Task: estimate the PET-OMat-S (machine-learned potential) result for Sc3CoIn2 [P4/mmm].
Answer: formation enthalpy -0.44 eV atom⁻¹

Q: What does LDA give for Co5Ni [P4/mmm, tetragonal]?
A: The density of states within about 0.2 eV of the Fermi energy is 1.175 states/eV per atom, the near-EF spin polarization is -71.06 % and the maximum site-projected spin moment is 1.642 μ_B.

Q: What does r²SCAN give for alpha-Ti [P6_3/mmc, hexagonal]?
A: The density of states within about 0.4 eV of the Fermi energy is 1.141 states/eV per atom, the arithmetic mean of the Voigt and Reuss shear moduli is 52.34 GPa, the Young's modulus E in the Hill approximation is 136.7 GPa, the elastic tensor component C11 is 187.7 GPa, the elastic tensor component C12 is 90.27 GPa and the elastic tensor component C13 is 75.85 GPa.
In the lab, Ti (P63/mmc) shows a shear modulus of 45.6 GPa (α), a Young's modulus of 106 GPa (99.8-99.9% pure), a C11 of 162.4 GPa (α, hexagonal close-packed, single crystal, 298 K, adiabatic), a C12 of 90 GPa (α (hcp), single crystal, 298 K) and a C13 of 69 GPa (hcp alpha, single crystal, ultrasonic).

Task: estimate the PBEsol result for MgAg2SnSe4 [I-42m, tetragonal].
Answer: arithmetic mean of the Voigt and Reuss shear moduli 12.73 GPa, Young's modulus E in the Hill approximation 35.29 GPa, elastic tensor component C11 59.99 GPa, elastic tensor component C12 47.67 GPa, elastic tensor component C13 46.37 GPa and elastic tensor component C33 63.82 GPa

Q: What does vdW-DF3-opt2 give for TiNbV4 [F-43m, cubic]?
A: The V/N is 14.7 A^3/atom.

Task: estimate the TM result for W4Mo2C3Si3 [P3m1, trigonal].
Answer: formation enthalpy -0.17 eV atom⁻¹

Task: estimate the PBEsol result for Sn3Pb6Si [R3m] (remark: without LO-TO splitting).
Answer: ω_max(Γ) 259 1/cm

Task: estimate the r²SCAN result for Mg6CdO7 [Immm, orthorhombic].
Answer: mass density 4.437 g/cm3, average nearest-neighbor distance 2.092 Å, cell length a 3.012 Å, lattice parameter b 4.310 Å, unit cell dimension c 21.34 Å and average Cd-site bond length (6 nearest neighbors) 2.263 Å

Q: What does PBEsol give for Ca3NF3 [Pm-3m, cubic]?
A: The static k value is 11.8.

Q: What does PET-OMAD-S (machine-learned potential) give for SrTl [Pm-3m, cubic]?
A: The bulk modulus K is 27 GPa.

Task: estimate the PBEsol result for TaW3CN3 [P3m1].
Answer: density of states within about 0.2 eV of the Fermi energy 0.733 states/eV per atom, arithmetic mean of the Voigt and Reuss shear moduli 46.99 GPa, Young's modulus E in the Hill approximation 133.6 GPa, elastic tensor component C11 328.4 GPa, elastic tensor component C12 205.0 GPa and elastic tensor component C13 271.8 GPa

Q: What does PBEsol give for SrMgZn2Si2 [C2/m, monoclinic]?
A: The density of states within about 0.4 eV of the Fermi energy is 0.217 states/eV per atom.

Q: What does HSE06 give for ScZrRuFe [F-43m, cubic] (-2.25% biaxial strain parallel to (001))?
A: The lowest optical-branch frequency at the BZ center (negative for an imaginary mode) is 205.6 1/cm.

Task: estimate the r²SCAN result for ordered Si0.5Sn0.5 [Fmmm, orthorhombic] (-0.8% biaxial strain parallel to (010)).
Answer: elastic strain energy 1.390 meV/atom and mean biaxial stress (tension positive) -0.977 GPa

Q: What does TM give for RuTiAl [I4mm, tetragonal]?
A: The formation enthalpy is -0.59 eV atom⁻¹.

Q: What does HSE06 give for delafossite AgAlO2 [R-3m] (+1% biaxial strain in the (0001) plane, other dimensions held)?
A: The computed lowest direct band-gap energy E_dir is 4.219 eV.

Q: What does r²SCAN give for In2AlAsSb2 [P3m1, trigonal] (+2% biaxial strain parallel to (0001))?
A: The V/N is 31.9 A^3/atom.

Task: estimate the MACE-MPA-0 (machine-learned potential) result for CePt5 [P6/mmm, hexagonal].
Answer: V/N 18.7 A^3/atom
Experimentally, CePt5 (P6/mmm) has a volume of 18.19 Å³/atom (diffraction).

Q: What does r2SCAN+SOC give for Mg2ScSn [P4/mmm, tetragonal] (+2.4% biaxial strain parallel to (001))?
A: The computed VBM–CBM gap is 0.00 eV.

Task: estimate the PET-MAD-S 1.6 (machine-learned potential) result for Pd7In [I4/mmm, tetragonal].
Answer: bulk modulus K 157 GPa

Q: What does r²SCAN give for HfO2 [P4_2/nmc, tetragonal] (+2.4% biaxial strain parallel to (100))?
A: The lowest optical-branch frequency at the BZ center (negative for an imaginary mode) is -99.03 1/cm, the orientationally averaged electronic relative permittivity εr,∞ is 4.678 and the directionally averaged long-wavelength refractive index is 2.163.
In the lab, unstrained HfO2 (phase not stated) shows an electronic permittivity of 4 (refractive index squared) and a refractive index of 2.122 (at 589 nm).

Q: What does HSE06 give for TiSiP2 [Pm, monoclinic] (at the lattice parameters of ZrSiP2)?
A: The computed VBM–CBM gap is 0.00 eV.

Task: estimate the r²SCAN result for KMgBiBr6 [P312, trigonal].
Answer: V/N 35.4 A^3/atom

Q: What does HSE06 give for Au3Ag2Sn [R32, rhombohedral]?
A: The V/N is 18.4 A^3/atom.

Task: estimate the r2SCAN+rVV10 result for CaZn3S2Se2 [Amm2, orthorhombic].
Answer: effective mass of electrons 0.19 m₀

Q: What does GLLB-SC give for PbO [Pnma, orthorhombic] (at 3 GPa)?
A: The computed VBM–CBM gap is 3.10 eV.
Measurements on PbO (phase not stated) at ambient pressure find a band gap of 2.8 eV.

Task: estimate the r²SCAN result for ZnCuSn2P3Sb [P1, triclinic].
Answer: density of states within about 0.2 eV of the Fermi energy 0.365 states/eV per atom

Task: estimate the LDA result for Cs2KRbAu2P2 [Pm].
Answer: formation energy referenced to the Pm phases of Cs3RbAu2P2 and K3RbAu2P2 10.77 meV/atom

Q: What does HSE06 give for Ti3MoRu2 [Cmmm, orthorhombic]?
A: The density of states within about 0.2 eV of the Fermi energy is 0.605 states/eV per atom.

Q: What does DD-r2SCANH give for YTaO4 [I-4m2, tetragonal]?
A: The computed VBM–CBM gap is 5.05 eV.
As measured, YTaO4 (phase not stated) has an optical gap of 5.0 eV (luminescence excitation spectrum).

Q: What does LDA give for In2GaTe2Se [P-3m1, trigonal] (+3% biaxial strain parallel to (11-20))?
A: The V/N is 26.4 A^3/atom.

Task: estimate the rSCAN result for V6RhSi [Pm-3, cubic].
Answer: V/N 13.1 A^3/atom